Computed values

## BaVAs$_{2}$O$_{8}$ in C2/m, No. 12, (001)-plane biaxial strain: +0.5%
HSE06 results
theoretical band gap E$_{g}$: 2.79 eV

## Cd$_{6}$S$_{5}$Te in R3, No. 146
GW (G0W0 from r²SCAN) results
theoretical band gap E$_{g}$: 1.89 eV

## silver bismuth sulfide AgBiS in P1, No. 1, external pressure of 2 GPa
r²SCAN results
theoretical band gap E$_{g}$: 0.00 eV

## BaPbGe$_{2}$O$_{6}$ in Fm$\bar{3}$m, No. 225, in the SrPbGe$_{2}$O$_{6}$ lattice
r²SCAN results
theoretical band gap E$_{g}$: 0.40 eV

## C$_{10}$H$_{5}$F$_{5}$Fe in P2$_{1}$/m, No. 11, external pressure of 3 GPa
LDA results
theoretical band gap E$_{g}$: 2.70 eV

## wurtzite AlP in P6$_{3}$mc, No. 186
GGA-PBEsol results
theoretical band gap E$_{g}$: 1.82 eV
experiment: AlP (phase not stated): band gap = 2.45 eV (approximate)

## intermetallic MgPt$_{2}$Al in P4/mmm, No. 123, +1% axial strain along [001] at fixed cross-section
HSE06 results
theoretical band gap E$_{g}$: 0.00 eV

## In2GaAs3 in I4/mmm
HSE06 results
theoretical band gap E$_{g}$: 0.00 eV

## In2STe2 in C2/m
mBEEF results
theoretical band gap E$_{g}$: 1.50 eV

## intermetallic MgPd$_{3}$Cu$_{2}$ in P$\bar{3}$m1, No. 164, (10$\bar{1}$0)-plane biaxial strain: +3%
GGA-PBEsol results
theoretical band gap E$_{g}$: 0.00 eV

## NaScSSe in R3m, No. 160
PBE0 results
theoretical band gap E$_{g}$: 3.06 eV

## BaLuP$_{2}$O$_{8}$ in P$\bar{3}$m1, No. 164, external pressure of 2 GPa
HSE06 results
theoretical band gap E$_{g}$: 0.00 eV

## intermetallic CaMg$_{2}$Ir in Cmcm, No. 63, +1% biaxial strain in (001), no Poisson relaxation
r²SCAN results
theoretical band gap E$_{g}$: 0.00 eV

## Sn$_{3}$Zn$_{2}$SeTe$_{4}$ in R3m, No. 160
r²SCAN results
theoretical band gap E$_{g}$: 0.00 eV

## molybdenum carbide Mo$_{2}$C in Pnma, No. 62, in the Nb$_{2}$C lattice
GGA-PBEsol results
theoretical band gap E$_{g}$: 0.00 eV
experiment: unstrained MoC0.5 (alloy, β, hexagonal, P63/mmc): band gap = 0 eV (a metal, no gap)

## kesterite ZnCu2GeS4 in I-4, #82
HSE12s results
theoretical band gap E$_{g}$: 2.34 eV
experiment: band gap = 2.25 eV (single crystal, spectroscopic ellipsometry at room temperature)

## IrCuAl2 in Cmme, at 6 GPa
HSE12s+SOC results
theoretical band gap E$_{g}$: 0.00 eV

## Mo4AlGeC2 in P-6m2
r²SCAN results
theoretical band gap E$_{g}$: 0.00 eV

## magnesium vanadium oxide MgVO$_{3}$ in Cmcm, No. 63, +2.4% biaxial strain in (100), no Poisson relaxation
mBJ results
theoretical band gap E$_{g}$: 3.30 eV

## perovskite LaNiO$_{3}$ in R$\bar{3}$c, No. 167, +2.4% axial strain along [1$\bar{1}$00] at fixed cross-section
optB88-vdW results
theoretical band gap E$_{g}$: 0.00 eV
experiment: unstrained LaNiO3 (R-3c): band gap = 0 eV (a metal, no gap)

## bismuth telluride Bi$_{2}$Te$_{3}$ in R$\bar{3}$m, No. 166, external pressure of 3 GPa
SCAN results
theoretical band gap E$_{g}$: 0.00 eV
experiment: Bi2Te3 (rhombohedral tetradymite, R-3m) at ambient pressure: band gap = 0.15 eV (spectroscopy)

## zirconium tin sulfide ZrSn$_{2}$S$_{6}$ in P$\bar{3}$1c, No. 163
HSEsol results
theoretical band gap E$_{g}$: 1.31 eV

## intermetallic WMoRuIr$_{5}$ in Pmm2, No. 25
LDA results
theoretical band gap E$_{g}$: 0.00 eV

## CaAg2GeS4 in I-42m, -1% uniaxial strain along [001]
LDA results
theoretical band gap E$_{g}$: 0.00 eV